Computed values

formula, space group, case, theory, remark, mean atomic volume [A^3/atom], experiment
Al3PBiSb, P3m1, -, PBE0, -, 26.9, -
rock salt strontium oxide, Fm-3m, "(001) biaxial strain, ε = -0.8%", DFT-LDA, -, 16.0, "unstrained SrO (Fm-3m): volume 17.19 Å³/atom (298 K, diffraction)"
ordered In0.25Ga0.75P, Pmm2, -, TM, doubtful: the cell isn't fully relaxed, 21.3, -
ordered Hf0.5Zr0.5Se0.75S0.5Te0.75, Pm, -, HSE06+D3(BJ), -, 25.2, -
Pb2SiGe5, Cm, -, HSE06 hybrid DFT, -, 26.6, -
PoGa2S4, I4/m, -, DFT (PBEsol), -, 23.5, -
WPt5, R32, -, SevenNet-0 (machine-learned potential), -, 15.7, -
LaCu4In, Cmmm, -, DFT (PBEsol), -, 16.9, -
TiIr2Ga, I4/mmm, -, DFT (PBEsol), -, 14.1, -
ordered Ga0.25Al0.75Sb, R3m, -, PET-MAD-S 1.6 (machine-learned potential), -, 29.4, -
NbSn3S8, P-3m1, -, rVV10, -, 23.2, -
AlSnCu, Ima2, -, r2SCAN+SOC, -, 17.3, -
Hf2GaN, P63/mmc, +0.5% uniaxial strain along [1-100], r2SCAN meta-GGA, -, 15.4, -
HfRu2Sb2, I4/mmm, -, r2SCAN meta-GGA, -, 19.7, -
SrZn2, Cmmm, -, r2SCAN+D3(BJ), doubtful: the cell's symmetry or starting geometry may have kept it from a lower structure, 24.4, SrZn2 (Imma): volume 24.28 Å³/atom (diffraction)
ordered Sn0.5Ge0.5C, Cmmm, -, SOGGA11, -, 14.5, -
ZrRuSi2, R-3m, -, MS2, -, 15.6, -
TaPtS3Se, Pm, -, r2SCAN+D3(BJ), -, 19.6, -
Li12Bi3Sb, Pm-3m, -, DFT-LDA, -, 17.4, -
NbCo2Zn, Fm-3m, "(001) biaxial strain, ε = +1.2%", PET-OMat-S (machine-learned potential), -, 13.1, -
BaPdZn2, R-3m, "(0001) biaxial strain, ε = +1.2%", DFT-LDA, -, 22.8, -
Ti2WIn, P4/mmm, -, vdW-DF3-opt2, -, 17.2, -
ordered BeS0.5Te0.5, I-42d, "(001) biaxial strain, ε = +2.4%", GAM, -, 19.4, -
NbPt3, P4/mmm, -, BEEF-vdW, -, 16.3, NbPt3 (P21/m): volume 15.35 Å³/atom (diffraction)